Calculations on laffittite (AgAsHgS$_3$) ((001) biaxial strain, ε = -4.5%) with r2SCAN meta-GGA yield a theoretical direct band gap of 1.639 eV. In the lab, unstrained AgAsHgS3 (Cc) shows a band gap of 1.9 eV (powder).
Calculations on K$_2$Se$_3$ (Pnma) with DFT-LDA yield a theoretical direct band gap of 0.978 eV.